First-principles data

| Crystal | Space group | Case | Functional | Remark | Result | observed |
|---|---|---|---|---|---|---|
| D03 triiron aluminide | - | - | revPBE | - | average volume per atom 12.1 Å3/atom | - |
| Cu2CoSnS4 (copper cobalt tin sulfide) | I-42m, #121 | - | DFT (PBE) | - | formation energy -0.32 eV atom⁻¹ | - |
| CsCl-type ErAu | - | - | HSE06 hybrid DFT | - | lattice parameter a 3.554 Å | a = 3.527 Å (diffraction) |
| Ag1 Bi1 P2 Se6 | R-3, #148 | - | revTPSS | - | lattice parameter a 6.659 Å; unit cell dimension c 42.700 Å | a = 6.644, c = 39.636 Å (powder X-ray diffraction) |
| Ba1 Gd2 O5 Zn1 | Pnma, #62 | - | B3LYP | - | average volume per atom 14.8 Å3/atom | volume = 14.36 Å³/atom (diffraction) |
| CsCeCdSe3 | Cmcm | on the r2SCAN+rVV10 structure | CAM-B3LYP | - | theoretical minimum direct energy gap 5.71 eV | band gap = 2.4 eV (orthorhombic) |
| As1 I1 Se1 | P2_1/c, #14 | - | vdW-DF3-opt2 | it relaxed far from the starting structure | average volume per atom 28.6 Å3/atom | volume = 30.09 Å³/atom (diffraction) |
| hcp rhenium | P6_3/mmc, #194 | - | r²SCANh | - | polycrystalline shear modulus G 194 GPa; aggregate Young's modulus 501 GPa; effective isotropic Poisson ratio 0.292; C11 698 GPa; C12 291 GPa; C13 219 GPa | shear modulus = 181 GPa (hcp), Young's modulus = 460 GPa (hcp, 293 K, in tension), Poisson's ratio = 0.286 (hcp (A3)), C11 = 616 GPa (single crystal), C12 = 277 GPa (hexagonal, single crystal, 293 K, ultrasonic), C13 = 206 GPa (single crystal, 298 K, adiabatic) |
| M-type hexaferrite PbFe12O19 | - | - | r²SCAN+D3 | D3 may have made this false | average volume per atom 10.6 Å3/atom | volume = 10.44 Å³/atom (diffraction) |
| L21 Pd2HfIn | - | - | r2SCAN meta-GGA | - | formation energy -0.74 eV atom⁻¹ | - |
| β-gallium oxide | C2/m, #12 | - | HSE06 hybrid DFT | - | theoretical minimum direct energy gap 4.17 eV | smallest direct gap = 4.9 eV (β, ARPES) |
| chalcopyrite ZnGeAs2 | I-42d | on the r2SCAN structure | r²SCAN0 | - | theoretical minimum direct energy gap 1.84 eV | band gap = 1.15 eV |
| Ag1 La1 Sb2 | P4/nmm, #129 | - | vdW-DF3-opt2 | - | formation energy -0.76 eV atom⁻¹ | - |
| delafossite copper gallium oxide | R-3m, #166 | - | B3LYP | - | theoretical band gap Eg 2.67 eV | band gap = 2.55 eV (powder, optical absorption) |
| wurtzite beryllium oxide | P6_3mc, #186 | - | DFT-LDA | of the electrons alone, at long wavelengths | refractive index 1.76; optical birefringence 0.0183 | refractive index = 1.71 (average index), size of the birefringence = 0.015 (bromellite, at 589 nm) |
| V6O13 (hexavanadium tridecaoxide) | C2/m, #12 | - | DFT (PBE) | - | polycrystalline shear modulus G 64.1 GPa; aggregate Young's modulus 170 GPa; effective isotropic Poisson ratio 0.324; C11 280 GPa; C12 159 GPa; C13 93.9 GPa | - |
| InVO4 | Cmcm | - | r2SCAN meta-GGA | - | B0 88 GPa | bulk modulus = 69 GPa (powder, synchrotron X-ray diffraction in a diamond-anvil cell) |
| Ce1 Co1 In5 | P4/mmm, #123 | - | DFT-LDA | - | net magnetic moment μ 0.08 Bohr magnetons per atom | - |
| CoPS3 (cobalt phosphorus trisulfide) | C2/m, #12 | - | DFT-LDA | - | spin moment per Co atom 0.00 μ_B | ordered moment = 3.4 μB (monoclinic layered van der Waals, for Co, neutron diffraction) |
| O7 Sn2 Ta2 | Fd-3m, #227 | structure from r2SCAN relaxation | G0W0@r²SCAN | - | theoretical band gap Eg 2.64 eV | - |
| V | Im-3m | - | r²SCAN+rVV10 | - | B0 198 GPa | bulk modulus = 158 GPa |
| CsCl-type cesium auride | - | - | r²SCAN+rVV10 | - | average volume per atom 36.8 Å3/atom | volume = 38.71 Å³/atom (diffraction) |
| MnPSe3 (manganese phosphorus triselenide) | R-3, #148 | - | SCAN | - | formation energy -0.45 eV atom⁻¹ | - |
| η-Ti4Ni2O | - | - | DFT-LDA | - | spin moment per Ti atom 0.00 μ_B; spin moment per Ni atom 0.00 μ_B | - |